DFT results

Crystal; Symmetry; System; expt.; Theory; Result
AlGaPSb; #156; on the lattice of GaAlAsSb; -; PET-MAD-S 1.6 (machine-learned potential); incompressibility 47 GPa
AlGaAs2; #115; on the lattice of GaAlP2; -; HSE06@PBE; theoretical band-gap energy 1.9 eV
Ge3Si3N8; #174; +1% biaxial strain in the (0001) plane; -; HSE06@PBE; theoretical direct band gap 4.263 eV
TiAgAl2; P3m1; on the lattice of TiNiAl2; -; PBE; "near-Fermi-level density of states (DOS, window half-width ≈ 0.2 eV) 0.867 states/eV per atom; Drude plasma energy ħω_p averaged over directions 3.817 eV; Drude plasma frequency for light polarized in the basal plane 3.821 eV; ρ0λ averaged over transport directions 10.81 10⁻¹⁶ Ω m²; basal-plane ρλ 10.31 10⁻¹⁶ Ω m²; ρλ along the c-axis 11.96 10⁻¹⁶ Ω m²"
ZnLiN; #216; -; band gap = 1.91 eV (at an unstated temperature); GW (G0W0 from LDA); theoretical direct band gap 1.686 eV
Sr2K5As3; #139; -; -; PBE0; theoretical band-gap energy 1.4 eV
AlGa2InO6; #146; -; -; HSE06@PBE; theoretical band-gap energy 4.0 eV
MoTaSe3Te; #156; -; -; PBE; theoretical band-gap energy 0.0 eV
ZnMg2O3; #12; +1.5% biaxial strain in the (001) plane, other dimensions held; -; PBE; "hole effective mass mh* harmonically averaged over directions 1.957 m0; energy difference ΔE with respect to the unstrained lattice 4.780 meV atom⁻¹; average in-plane stress (tensile positive) 5.409 GPa"
L12 FePd3; -; +1.2% biaxial strain in the (001) plane; unstrained FePd3 (Cu3Au type, Pm-3m): saturation moment per atom = 1.06 μB (300 K); WC; net magnetization 1.1 μB per atom
Mn2Ga2O5; Ima2; -; -; PBE+U; net magnetization 0.0 μB per atom
Mn2OF5; #7; -; -; PBE+U; largest local magnetic moment (spin contribution) 3.720 Bohr magnetons